Calculated properties

With DFT-PBEsol, we obtain for tetragonal NbLaO4 (under biaxial strain of -0.8% in the (001) plane) an average volume per atom of 13.7 Å^3/atom. When unstrained NbLaO4 (C2/c) is measured, the volume is 13.95 Å³/atom (diffraction). With PET-OMat-S (machine-learned potential), we obtain for tetragonal Ru4NbY3 (P4/mmm, no. 123) an average volume per atom of 18.8 Å^3/atom. Calculations on hexagonal ZnAuNb4C2 (P-6m2, no. 187) with PET-MAD-S 1.6 (machine-learned potential) yield an average volume per atom of 14.6 Å^3/atom. Calculations on ZrTaSi (I4/mmm) with hybrid DFT (HSE06) yield an average volume per atom of 18.1 Å^3/atom. Calculations on layered perovskite MgRb2F4 with AM05 yield an average volume per atom of 16.6 Å^3/atom. With HSEsol, we obtain for cubic Ni5Ta (F-43m, no. 216) (uniaxial strain ∥ [111]: -2.4%) an average volume per atom of 11.1 Å^3/atom. With hybrid DFT (HSE06), we obtain for orthorhombic IrRuMo3Nb3 (Pmm2, no. 25) an average volume per atom of 15.9 Å^3/atom. Calculations on tetragonal AlGaCu2S4 (I-42m, no. 121) with OFR2 yield an average volume per atom of 18.2 Å^3/atom. Calculations on cubic Mg3BaTe4 (Pm-3m, no. 221) with DFT-PBEsol yield an average volume per atom of 31.2 Å^3/atom. With r2SCAN+SOC, we obtain for Ta4AuC2P (P-6m2) an average volume per atom of 14.1 Å^3/atom. With DFT (LDA), we obtain for trigonal Pt2TiS2Se4 (P3m1, no. 156) an average volume per atom of 19.1 Å^3/atom. With PET-OMAD-S (machine-learned potential), we obtain for tetragonal Pd2ZrSr (P4/mmm, no. 123) an average volume per atom of 21.3 Å^3/atom. Calculations on tetragonal Ga3Y6Mg2Si (I4mm, no. 107) (under biaxial strain of -2.4% in the (001) plane) with hybrid DFT (HSE06) yield an average volume per atom of 23.5 Å^3/atom. Calculations on monoclinic Hg2Pb4Se4TeS (Cm, no. 8) with hybrid DFT (HSE06) yield an average volume per atom of 34.3 Å^3/atom. Calculations on orthorhombic HgCu2GeS2Te2 (Fmm2, no. 42) with hybrid DFT (HSE06) yield an average volume per atom of 24.4 Å^3/atom. With r2SCAN-L, we obtain for Mg2BeTe3 (Cc) an average volume per atom of 29.3 Å^3/atom. With WC, we obtain for tetragonal Ga2Cu2Y (I4/mmm, no. 139) an average volume per atom of 16.7 Å^3/atom. With MACE-MPA-0 (machine-learned potential), we obtain for orthorhombic Cr3W2Si (Amm2, no. 38) an average volume per atom of 13.2 Å^3/atom. Calculations on zinc-blende ZnS with SCAN+rVV10 yield an average volume per atom of 19.4 Å^3/atom. As measured, ZnS (F-43m) has a volume of 19.09 Å³/atom (diffraction). Calculations on Mg6In2O (P4/mmm) with hybrid DFT (HSE06) yield an average volume per atom of 19.3 Å^3/atom. With PET-OMAD-S (machine-learned potential), we obtain for tetragonal MgKP (P4/nmm, no. 129) an average volume per atom of 24.5 Å^3/atom. With hybrid DFT (HSE06), we obtain for orthorhombic CdBeSe2 (Pmc2_1, no. 26) an average volume per atom of 22.4 Å^3/atom. Calculations on tetragonal In4BiCu (P4/mmm, no. 123) with WC yield an average volume per atom of 26.1 Å^3/atom. Calculations on orthorhombic CuNiAgHf (Pmmm, no. 47) with DFT (LDA) yield an average volume per atom of 14.2 Å^3/atom. Calculations on trigonal AlYO3 (P3m1, no. 156) (under biaxial strain of -1% in the (0001) plane) with DFT (r2SCAN) yield an average volume per atom of 12.1 Å^3/atom. Experimentally, unstrained AlYO3 (P63/mmc) has a volume of 12.34 Å³/atom (diffraction). Calculations on RbCdIrI3BrCl2 (P1) with DFT-PBEsol yield an average volume per atom of 35.0 Å^3/atom. Calculations on Sc3Ge (Pm-3m) with mBEEF yield an average volume per atom of 20.4 Å^3/atom. With DFT (r2SCAN), we obtain for tetragonal BeTe (P4_2/mnm, no. 136) an average volume per atom of 23.8 Å^3/atom. Calculations on rhombohedral IrHf3Zr2 (R-3m, no. 166) with MACE-MPA-0 (machine-learned potential) yield an average volume per atom of 21.1 Å^3/atom. Calculations on orthorhombic Ti2HfSi6 (C222, no. 21) with DFT-PBEsol yield an average volume per atom of 14.5 Å^3/atom. With DFT-PBEsol, we obtain for monoclinic MoWSiGe3 (Cm, no. 8) (uniaxial strain ∥ [100]: -1%) an average volume per atom of 14.4 Å^3/atom. Calculations on monoclinic Rh2Cd2Ge (C2/m, no. 12) with DFT-PBEsol yield an average volume per atom of 17.2 Å^3/atom.